Simulation summary

HSE06@PBE run on In6P5As in #21, (001) biaxial strain, ε∥ = -2.4%, ε⊥ = 0 finished: calculated smallest direct gap = 1.123 eV
HSE06@PBE run on BN in P-6m2, +3% biaxial strain in the (0001) plane finished: calculated smallest direct gap = 5.603 eV; vs experiment: BN (hexagonal (layered), P63/mmc): smallest direct gap = 6.42 eV (film, 300 K, photocurrent excitation spectroscopy)
PBE0@PBE run on Al2Mg2O5 in #2 finished: calculated smallest direct gap = 5.822 eV
DFT-HSE06 run on K2TaVO6 in Fm-3m, on the lattice of K2TaNbO6 finished: calculated smallest direct gap = 1.667 eV
DFT-r2SCAN run on Sc8InGaAl2N12 in P-1, -4.5% biaxial strain in the (001) plane finished: calculated smallest direct gap = 0.879 eV
DFT-PBE run on AlIn2As3 in #156, lattice parameters set to In2AlP3 values finished: calculated smallest direct gap = 0.625 eV
optB86b-vdW run on ordered Ge0.125Si0.875 in #38 finished: calculated smallest direct gap = 0.647 eV
WC run on SrLa2HfO6 in P21/c, +3.6% shear strain between [001] and [010] finished: calculated smallest direct gap = 4.525 eV
DFT-HSE06 run on ordered GaSe0.75S0.25 in #156 finished: calculated smallest direct gap = 1.893 eV
DFT-PBE run on rock-salt barium selenide in #225 finished: calculated smallest direct gap = 2.228 eV; vs experiment: smallest direct gap = 3.66 eV (NaCl structure, 2 K, at X)
HSE03 run on MgGa2SiO6 in P-6m2, at 4.5 GPa finished: calculated smallest direct gap = 2.055 eV
DFT-PBE run on NbYO2S2 in #115 finished: calculated smallest direct gap = 0.244 eV